* CuMoPt<sub>2</sub> (P4/mmm, no. 123): HSE12s elastic constant C13 175.7 GPa, elastic constant C33 305.0 GPa, elastic constant C44 132.2 GPa, Poisson's ratio (Hill average) 0.286, longitudinal speed of sound in a polycrystal 4.900 km/s, transverse speed of sound in a polycrystal 2.680 km/s
* In5GaSe3S3 (P3m1): HSE06+D3(BJ) energy of formation -0.7 eV/atom
* 2H-Ge, +1.5% uniaxial strain along [1-100]: r²SCAN volume 23 Å³/atom; vs experiment: unstrained Ge (Fd-3m): volume 22.63 Å³/atom (298 K, diffraction)
* InSbSe<sub>3</sub> (Cm, no. 8): r2SCAN+D3(BJ) highest zone-centre vibration of the computed cell 211.1 cm⁻¹
* Ni2CuIn (P4/mmm): HSE06 density of states within about 0.4 eV of the Fermi level 0.267 states/eV per atom
* BrCl<sub>3</sub>PbSr (Pmm2, no. 25): PBEsol calculated band gap 2.9 eV
* Al<sub>5</sub>Bi<sub>3</sub>Se<sub>3</sub> (Pmm2, no. 25): PBEsol lowest optical phonon at the zone centre (negative if imaginary) 29.76 cm⁻¹
* AuNaS (Cmcm, no. 63): PBEsol hole mass (harmonic mean over directions) 0.722 m_e, shear modulus (Hill average) 8.05 GPa, Young's modulus (Hill average) 21.54 GPa, Poisson's ratio (Hill average) 0.339, longitudinal speed of sound in a polycrystal 2.320 km/s
* tetragonal AgGaS<sub>2</sub>: PBEsol+D3(BJ) energy of formation -0.6 eV/atom; vs experiment: formation enthalpy -302.8 kJ/mol (298 K, EMF)
* CSi (C2/m, no. 12), -2.4% uniaxial strain along [100]: HSE06 longest distance from Si to its first shell of neighbours 1.914 Å, mean transverse strain 0.330 %
* hexagonal BN: r2SCAN+rVV10 lowest optical phonon at the zone centre (negative if imaginary) 52.25 cm⁻¹, mean lattice thermal conductivity at 300 K 227.7 W/(m K), lattice thermal conductivity across the c axis at 300 K 338.5 W/(m K), mean lattice thermal conductivity at 300 K with a single isotope of each element 283.8 W/(m K); vs experiment: thermal conductivity 20 W/(m K) (hexagonal, ceramic, 293 K, hot-pressed), thermal conductivity 400 W/(m K) (hexagonal, in the basal plane)
* Ba2AlAu (P3m1): PBEsol density of states within about 0.2 eV of the Fermi level 1.136 states/eV per atom, mean Fermi velocity 2.488 10⁵ m/s, shear modulus (Hill average) 3.01 GPa, Young's modulus (Hill average) 8.50 GPa, elastic constant C11 25.98 GPa, elastic constant C12 20.96 GPa
* Cs2RbRhCl6 (Fm-3m), +3% shear strain between [110] and [001]: DD-r2SCANH calculated smallest direct gap 5.496 eV
* stannite Cu2HgSnSe4 (I-42m), +3% shear strain between [001] and [110]: PET-MAD-S 1.6+D3(BJ) (machine-learned potential) energy relative to the unstrained cell 1.843 meV/atom, shear stress 0.820 GPa
* Ag<sub>2</sub>BrCl<sub>3</sub>CsRb (Cm, no. 8): HSE06 mean distance from the Ag site to its 4 nearest neighbours 2.646 Å
* Sc2GaAlN4 (P3m1): HSE06 energy of formation -1.3 eV/atom
* PSbSiZn (Cc, no. 9), -1.5% biaxial strain in the (001) plane: HSE06 calculated smallest direct gap 1.612 eV
* Al<sub>3</sub>As<sub>2</sub>P (I-4m2, no. 119), -0.8% biaxial strain in the (110) plane: r²SCAN lattice constant a 3.966 Å, lattice constant c 16.67 Å, density 3.315 g/cm³, mean distance to the nearest neighbour 2.412 Å, shortest distance from Al to its first shell of neighbours 2.385 Å, longest distance from Al to its first shell of neighbours 2.440 Å
* Pd3Si (C2/m): r²SCAN energy of formation -0.5 eV/atom; vs experiment: Pd3Si (Pnma): formation enthalpy -253 kJ/mol (298 K)
* Cl<sub>5</sub>FFrPt (Cm, no. 8): HSE06 volume 30 Å³/atom
* CNbW (P4/nmm, no. 129): r²SCAN volume 13 Å³/atom
* Ba2LaRuO6 (P-1), at 4 GPa: PBEsol (remark: not the ground state) net moment 0.3 μB/atom
* Ge<sub>5</sub>Si (P2<sub>1</sub>, no. 4): r²SCAN lowest optical phonon at the zone centre (negative if imaginary) 64.21 cm⁻¹
* MoSi2-type AlAu<sub>2</sub>: LDA density of states within about 0.2 eV of the Fermi level 0.233 states/eV per atom, mean Fermi velocity 11.63 10⁵ m/s
* AlNbO<sub>4</sub> (I-4m2, no. 119): MACE-MPA-0+D3(BJ) (machine-learned potential) bulk modulus 170 GPa
* Ge<sub>7</sub>Pb (P-4m2, no. 115): GFN1-xTB (tight binding) lowest optical phonon at the zone centre (negative if imaginary) 28.93 cm⁻¹
* Ba<sub>2</sub>BrN<sub>2</sub> (C2/c, no. 15), -2.4% uniaxial strain along [100], other dimensions held: r²SCAN (remark: without LO-TO splitting) top optical phonon 1295 cm-1
* Cl<sub>6</sub>NaRb<sub>2</sub>Tl (R-3, no. 148): r2SCAN+SOC mean electron mass 0.61 m_e
* Ga<sub>2</sub>PSb (P3m1, no. 156), -0.5% uniaxial strain along [1-100]: PET-OMat-S (machine-learned potential) volume 25 Å³/atom
* Ga<sub>3</sub>O<sub>7</sub>V (R3m, no. 160), +2% biaxial strain in the (11-20) plane, other dimensions held: GFN1-xTB (tight binding) energy relative to the unstrained cell 6.813 meV/atom, mean in-plane stress, positive in tension 4.390 GPa
* AsGaIn<sub>4</sub>Sb<sub>4</sub> (R3m, no. 160), at 6 GPa: HISS (remark: doubtful) calculated band gap 0.5 eV
* V5Pb (Cmmm): LDA (remark: doubtful: it includes the strain energy of another functional's geometry) energy of formation 0.2 eV/atom